[GGA-PBE] Pt₂Te₂SeS (space group Pm, #6): mean Pt-site bond distance (CN = 6) = 2.609 Å
[GGA-PBE] PbCdS₂ (space group P3m1, #156): volumetric mass density = 5.216 g/cm3, mean NN distance = 2.635 Å, a = 4.242 Å, length of lattice vector c = 7.840 Å, average S-site bond length (first coordination sphere) = 2.667 Å
[MACE-MPA-0 (machine-learned potential)] HfW₂TiO₈ (space group P2/m, #10) (remark: doubtful: it relaxed to a cell whose proportions differ from the given one's by over 8%; without LO-TO splitting): highest optical phonon frequency at Γ = 671 1/cm
[GGA-PBEsol] corundum-type Ga₂O₃, +0.75% uniaxial strain along [1-100]: electron effective mass = 0.22 m₀ [lab value: Ga2O3 (alpha (corundum, rhombohedral), R-3c): electron mass 0.297 m_e (film, in the basal plane, infrared ellipsometry)]
[PET-OMat-S+D3(BJ) (machine-learned potential)] AgBS₂ (space group I4̄2d, #122): ΔEf = -0.3 eV/atom
[LDA] SrMg (space group Pm-3m), at 4 GPa: volume = 29 Å³/atom
[BLYP] calcite-type FeBO3 (space group R-3c) (remark: not the ground state): largest local spin magnetic moment μ_spin = 4.091 μB [lab value: ordered moment 4.7 μB (for Fe, at 77 K)]
[LDA] ScCu3S3 (space group R-3): electron effective mass = 0.81 m₀
[RPBE] Ga₂AlPAs₂ (space group Imm2, #44), +0.5% biaxial strain in the (001) plane: electron effective mass = 0.07 m₀
[r²SCAN] SnZnSi₂O₆ (space group C2/c, #15), +1.5% biaxial strain in the (100) plane: longest Si–neighbour distance in the first coordination sphere = 1.647 Å, strain component in the direction normal to (100) = -1.002 %
[r2SCAN+rVV10] Ga2SeTe2 (space group R-3m): computed band-gap energy = 0.0 eV [lab value: Ga2SeTe2 (defect zincblende with ordered vacancy planes, F-43m): band gap 1.22 eV (optical transmission and reflectance)]
[GGA-PBEsol] GeSi₇ (space group R3, #146): volume = 18 Å³/atom